Computed values

| formula | space group | case | observed | theory | remark | result |
|---|---|---|---|---|---|---|
| ordered PbS0.75Te0.25 | Cm, monoclinic | V_S^{×} center (6-fold site), 32-atom cell, chemical potentials of the pure elements | - | hybrid DFT (HSE06) | doubtful: it includes the strain energy of another functional's geometry | defect formation enthalpy ΔHf 2.2 eV |
| Mo2Se8TiW | Cm, monoclinic | - | - | r2SCAN+D3(BJ) | - | DOS near EF (about ±0.4 eV) 0.323 states/eV per atom |
| hafnium germanate | P-421m, tetragonal | Sb_Ge center, substitution level 1/4 | - | hybrid DFT (HSE06) | - | substitution energy E_sub 2.3 eV |
| GePbS4SeSn4Te | Cm, monoclinic | - | - | OFR2 | doubtful: it includes the strain energy of another functional's geometry | ΔH_mix relative to Pb2Sn4S4TeSe (Cm) and Ge2Sn4S4TeSe (Cm) 7.998 meV/atom |
| Co2Fe3Mn2Ni3 | Pm, monoclinic | V_Co^{×} center (next to 2 Co, 4 Fe, 4 Mn and 2 Ni), 30-atom cell, chemical potentials of the pure elements | - | DFT-PBEsol | doubtful | defect formation enthalpy ΔHf 1.8 eV |
| lithium selenoindate (10-10) | R-3m, rhombohedral | thickness t = 6.7 Å | bulk LiInSe2 (Pna21): band gap = 2.85 eV | HSEsol | - | calculated minimum vertical band gap 2.071 eV |
| MgPbSe2 | P-1 | neutral F interstitial, 32-atom cell, from the pure elements | - | vdW-DF3-opt2 | doubtful: it includes the strain energy of another functional's geometry | defect formation enthalpy ΔHf -2.9 eV |
| S4SnTi (010) | P21/c, monoclinic | thickness t = 9.2 Å | - | N12 | - | E_vac − E_VBM 5.2 eV |
| gallium monosulfide | C2/m, monoclinic | atomically thin sheet, 2 ML | GaS (P63/mmc): ionisation energy = 6.5 eV (ultraviolet photoemission in ultrahigh vacuum) | MS1 | - | E_vac − E_VBM 6.0 eV |
| Cu2GaTi | Fm-3m, cubic | - | - | mBEEF | doubtful: it includes the strain energy of another functional's geometry | formation energy per atom -0.3 eV atom⁻¹ |
| Hf3Zr4TaN8 | R-3m | - | - | vdW-DF2 | - | DOS near EF (about ±0.4 eV) 0.333 states/eV per atom |
| Al3BaPd2 | Cmcm, orthorhombic | Ag_Pd center, substitution level 1/8 | - | DFT-PBEsol | - | DOS near EF (about ±0.4 eV) 0.430 states/eV per atom |
| Al4AsGa4P7 | R3m, rhombohedral | V_Ga^{×} center (site 3 of 4), calculated in a cell of 48 atoms | - | DFT-PBEsol | doubtful | total spin magnetic moment of the cell 0.230 Bohr magnetons; max. atomic spin moment ms 0.035 Bohr magnetons |
| MoN4TaW2 (11-20) | P-6m2, hexagonal | thickness t = 4.3 Å | - | r2SCAN+SOC | doubtful: it includes the strain energy of another functional's geometry | specific surface energy 2.7 J m-2 |
| O7SrTi3 | P21/m, monoclinic | - | - | r2SCAN0 | - | E_onset (α = 10 μm⁻¹) 5.860 eV; reflectance at 589 nm 12.29 %; n at 589 nm 2.080; imaginary part of the refractive index at 589 nm 0.000; n at 193 nm 3.095; imaginary part of the refractive index at 193 nm 0.791 |
| Bi2Se2Te (100) | Immm, orthorhombic | thickness t = 12.7 Å | - | DFT (r2SCAN) | - | E_vac − E_VBM 5.4 eV |
| Cd2HgTe3 | Cm | neutral Te vacancy (site 1 of 6), 36-atom cell, from the pure elements | - | hybrid DFT (HSE06) | doubtful: it includes the strain energy of another functional's geometry | defect formation enthalpy ΔHf 2.8 eV |
| AgAsIn2Se2 (100) | I-4m2, tetragonal | thickness t = 6.4 Å | - | HISS+SOC | doubtful: the run may have ended in a false, metastable or unconverged electronic or spin state | E_vac − E_VBM 4.9 eV |
| GeMn2 (100) | I4/mmm, tetragonal | thickness t = 8.8 Å | - | DFT (r2SCAN) | - | mean nearest-neighbour distance 2.553 Å; separation of the film's two opposite outermost atomic planes 7.973 Å; separation of the closest pair of atoms 2.495 Å |
| GaMg2PtSr (100) | I4mm, tetragonal | thickness t = 6.6 Å | - | DFT (r2SCAN) | - | mean nearest-neighbour distance 2.703 Å; separation of the film's two opposite outermost atomic planes 4.657 Å; separation of the closest pair of atoms 2.443 Å |
| Hg3STe2 (100) | I-4m2, tetragonal | thickness t = 8.9 Å | - | N12-SX | - | EA 4.2 eV |
| Cd2F6KRb | Fm-3m, cubic | - | - | AM05 | - | bulk modulus 58 GPa |
| ordered TiSi0.75Ge0.25 | P2/m, monoclinic | V_Si^{×} center (site 3 of 3), 32-atom cell, chemical potentials of the pure elements | - | PET-OMat-S (machine-learned potential) | - | defect formation enthalpy ΔHf 2.0 eV |
| Hf2ZrNbN4 | Pmm2 | neutral Nb-on-Zr antisite, 32-atom cell | - | DFT (r2SCAN) | - | average outward breathing displacement of the defect's nearest neighbours -0.003 Å; maximum atomic displacement in the host lattice 0.128 Å |